First-principles data

We ran r2SCAN meta-GGA on AgPd$_{11}$Sn$_{2}$Te$_{4}$ in P4mm and found that its crystallographic density D$_{x}$ is 9.67 g/cc, its decomposition energy (negative if stable) is 125 meV atom⁻¹, its cohesive energy E$_{c}$ is 3.83 eV atom⁻¹ and its electronic density of states at the Fermi level N(E$_{F}$) is 0.52 per eV per atom.
We ran r2SCAN meta-GGA on the (01$\bar{1}$2) facet of CrO$_{3}$Sc in R3c and found that its surface formation energy is 1.54 J/m2.
When Ag4CdGe2S7 in Cc is calculated with r2SCAN meta-GGA, the net magnetization is 0.00 μ_B/atom.
We ran HSE06+D3 on Mo$_{2}$O$_{9}$S in P$\bar{1}$ and found that its formation energy per atom is -1.58 eV atom⁻¹.
We ran HSE06 hybrid DFT on HLi$_{4}$N in I4$_{1}$/a and found that its computed electronic band gap is 3.04 eV.
When BaO$_{6}$V$_{2}$ in C222 is calculated with r2SCAN meta-GGA, the formation energy per atom is -2.84 eV atom⁻¹. As measured, it has a formation enthalpy of -2280 kJ/mol (298 K, thermochemical tables).
We ran r2SCAN+U on Ni$_{3}$O$_{12}$Si$_{4}$ in P$\bar{1}$ and found that its crystallographic density D$_{x}$ is 3.58 g/cc and its decomposition energy (negative if stable) is 21 meV atom⁻¹.
When Cu$_{5}$PdSb$_{3}$ in Pmmn is calculated with DFT-LDA, the crystallographic density D$_{x}$ is 9.32 g/cc, the decomposition energy (negative if stable) is 54 meV atom⁻¹ and the electronic density of states at the Fermi level N(E$_{F}$) is 0.29 per eV per atom.
When O$_{3}$PdSr in Cmcm is calculated with HSE06 hybrid DFT, the computed electronic band gap is 2.13 eV.
We ran r2SCAN meta-GGA on the (100) facet of O$_{3}$PTl in P2$_{1}$/c and found that its surface formation energy is 0.18 J/m2.
When Ni4V9O27 in P-1 is calculated with r2SCAN+U, the atomic volume is 11.0 Å³ per atom.
When BaLaOSb in P4/nmm is calculated with r2SCAN+rVV10, the crystallographic density D$_{x}$ is 5.99 g/cc, the decomposition energy (negative if stable) is 69 meV atom⁻¹ and the cohesive energy E$_{c}$ is 5.33 eV atom⁻¹.
We ran r2SCAN meta-GGA on the (10$\bar{1}$0) facet of D019 Al$_{3}$La and found that its electron work function is 2.80 eV.
We ran r2SCAN meta-GGA on the V$_{Ca}^{0}$ defect in CaSn$_{2}$Te$_{3}$ in P4/mmm and found that its change in net magnetic moment per vacancy is 0.00 μB.
We ran r2SCAN meta-GGA on ordered Rb$_{0.5}$Na$_{0.5}$LuO$_{2}$ in P$\bar{6}$m2 and found that its rigidity modulus is 50 GPa and its modulus of elasticity is 128 GPa.
When ordered Ge$_{0.6875}$Si$_{0.3125}$O$_{2}$ in P$\bar{4}$ is calculated with r2SCAN meta-GGA, the crystallographic density D$_{x}$ is 3.24 g/cc, the decomposition energy (negative if stable) is 61 meV atom⁻¹ and the cohesive energy E$_{c}$ is 5.40 eV atom⁻¹.
When the (103) surface of Pt3Ga2Si4 in I4/mmm is calculated with r2SCAN meta-GGA, the electron work function is 4.79 eV.
When the (10$\bar{1}$0) facet of As$_{3}$Ti$_{3}$V$_{2}$ in P6$_{3}$/mcm is calculated with r2SCAN meta-GGA (remark: on (10−10), N next to V, H to Ti and V), the r2SCAN dissociative adsorption energy of NH$_{3}$ (adjacent fragments) is -2.29 eV.
We ran HSE06 hybrid DFT on MgO$_{6}$Ta$_{2}$ in P321 and found that its computed min. direct gap is 5.22 eV, its computed E$_{g}$^SOC is 5.17 eV, its crystallographic density D$_{x}$ is 7.72 g/cc and its decomposition energy (negative if stable) is 33 meV atom⁻¹. When MgO6Ta2 (P42/mnm) is measured, the band gap is 4.28 eV (absorption edge in optical transmission).
When TlCu(SO$_{4}$)(OH) in No. 11 is calculated with r2SCAN+U+rVV10 (remark: the magnetic order is undecided), the net magnetization is 0.11 μ_B/atom.
When Mg2V4B10F in C2/m is calculated with r2SCAN meta-GGA, the atomic volume is 8.8 Å³ per atom.
When ordered Hf$_{2.5}$Zr$_{0.5}$S$_{4}$ in Pm is calculated with r2SCAN meta-GGA, the formation energy per atom is -1.75 eV atom⁻¹.
When Heusler ScPd2Sn in Fm-3m is calculated with r2SCAN meta-GGA, the atomic volume is 17.5 Å³ per atom. In the lab, ScPd2Sn (Fm-3m) shows a volume of 17.19 Å³/atom (diffraction).
When the F$_{i}$ defect in AlBa$_{2}$NbO$_{6}$ in P6$_{3}$mc is calculated with the study of a defect (r2SCAN, against HSE06's band edges), the formation energy of the defect with the Fermi level at mid-gap, under growth conditions that favour it is 3.56 eV and the F_i formation energy (E$_{F}$ at midgap, elemental F reference) is -0.36 eV.
When HfSi in Cmcm is calculated with r2SCAN meta-GGA, the net magnetization is 0.00 μ_B/atom.
We ran r2SCAN meta-GGA on BPt in P6$_{3}$/mmc and found that its crystallographic density D$_{x}$ is 15.54 g/cc, its cohesive energy E$_{c}$ is 5.84 eV atom⁻¹ and its electronic density of states at the Fermi level N(E$_{F}$) is 0.425 per eV per atom. Measurements on BPt (P63/mmc) find a density of 17.25 g/cm³ (hexagonal, theoretical density).
We ran r2SCAN meta-GGA on NaS$_{3}$Th$_{2}$ in P$\bar{3}$m1 and found that its atomic volume is 23.8 Å³ per atom.
We ran r2SCAN meta-GGA on the (20$\bar{2}$1) facet of C$_{3}$Mo$_{2}$Tc$_{2}$ in P6$_{3}$/mmc and found that its surface formation energy is 3.27 J/m2.
We ran r2SCAN+rVV10 on ordered Ge$_{0.25}$Si$_{0.75}$C in I$\bar{4}$2m and found that its formation energy per atom is -0.16 eV atom⁻¹.
We ran DFT (PBEsol) on rhombohedral AlBiO$_{3}$ in R3c and found that its crystallographic density D$_{x}$ is 8.56 g/cc and its decomposition energy (negative if stable) is 17 meV atom⁻¹. Experimentally, AlBiO3 (R3c) has a density of 8.201 g/cm³ (perovskite, from unit-cell volume).
When Ba2YInO5 in Ima2 is calculated with r2SCAN meta-GGA, the bulk modulus B is 94 GPa.
When ordered Mg$_{0.5}$Zn$_{0.5}$Te$_{0.5}$Se$_{0.5}$ in P3m1 is calculated with HSE06 hybrid DFT, the computed electronic band gap is 2.15 eV.